compound & space group & system & functional & result & measured \\
\hline
B-alpha CsSnI$_3$ & - & - & r²SCAN & lattice constant a 6.243 Å; density 4.315 g/cm³; mean distance to the nearest neighbour 3.380 Å; mean distance from I to its 2 nearest neighbours 3.122 Å & a = 6.219 Å (α, cubic perovskite, high-temperature phase, stable above 426 K) \\
Al$_2$S$_3$ & R$\bar{3}$c, #167 & - & GGA-PBEsol & lattice constant a 6.029 Å; lattice constant c 16.32 Å; density 2.913 g/cm³; mean distance to the nearest neighbour 2.373 Å; shortest distance between two atoms 2.373 Å & density = 2.36 g/cm³ (γ) \\
low-temperature Ni$_3$Sn$_2$ & - & - & GGA-PBE & lattice constant a 7.169 Å; lattice constant b 5.227 Å; lattice constant c 8.203 Å; density 8.936 g/cm³; mean distance to the nearest neighbour 2.549 Å; shortest distance between two atoms 2.509 Å & a = 7.121, b = 5.193, c = 8.145 Å (powder XRD, on the paper's own axes) \\
Zr$_2$AlAsTe$_2$ & P$\bar{4}$m2, #115 & - & PBE+D3(BJ) & lattice constant a 3.824 Å; lattice constant c 8.663 Å & - \\
ordered GaTe$_{0.5}$Se$_{0.5}$ & P$\bar{6}$m2, #187 & arsenic atom occupying a tellurium lattice site ($\mathrm{As_{Te}}$), substitution level 1/8 & PBE+D3(BJ) & lattice constant a 3.929 Å; lattice constant c 16.12 Å; mean distance from the doped site to its 3 nearest neighbours 2.440 Å; change in volume per atom -2.207 % & - \\
ordered SnS$_{1.75}$Se$_{0.25}$ & R3m, #160 & - & GGA-PBEsol & lattice constant a 7.394 Å; lattice constant c 17.90 Å & - \\
Sc$_2$AlN$_3$ & P$\bar{3}$m1, #164 & - & GGA-PBE & lattice constant a 3.101 Å; lattice constant c 7.539 Å; density 4.203 g/cm³; mean distance to the nearest neighbour 2.171 Å; shortest distance between two atoms 2.121 Å & - \\
BaHfCCl & R3m, #160 & strontium atom occupying a barium lattice site ($\mathrm{Sr_{Ba}}$), dopant: Sr, 14.3% & GGA-PBE & lattice constant a 3.573 Å; lattice constant c 22.55 Å; mean distance from the doped site to its 3 nearest neighbours 2.772 Å; change in volume per atom -0.784 % & - \\
YAl2N3 & Cmc21 & - & GGA-PBEsol & lattice constant a 10.13 Å; lattice constant b 5.755 Å; lattice constant c 5.104 Å; density 4.126 g/cm³; mean distance to the nearest neighbour 1.950 Å; shortest distance between two atoms 1.879 Å & - \\
TaNbCN & R3m & W substituting for Nb, 1 in 7 & GGA-PBEsol & lattice constant a 3.125 Å; lattice constant c 15.33 Å; mean distance from the doped site to its 6 nearest neighbours 2.211 Å; change in volume per atom -0.301 % & - \\
4H-ZnS & P6$_3$mc, #186 & at a (0001) biaxial strain of +1.6% & GGA-PBEsol & lattice constant a 3.847 Å; lattice constant c 12.27 Å & unstrained ZnS (4H, P63mc): a = 3.814, c = 12.46 Å \\
CuAu-ordered Ga2SbAs & P-4m2 & In substituting for Ga, 1 in 16 & GGA-PBE & lattice constant a 4.249 Å; lattice constant c 6.020 Å; mean distance from the doped site to its 4 nearest neighbours 2.735 Å; change in volume per atom 1.344 % & - \\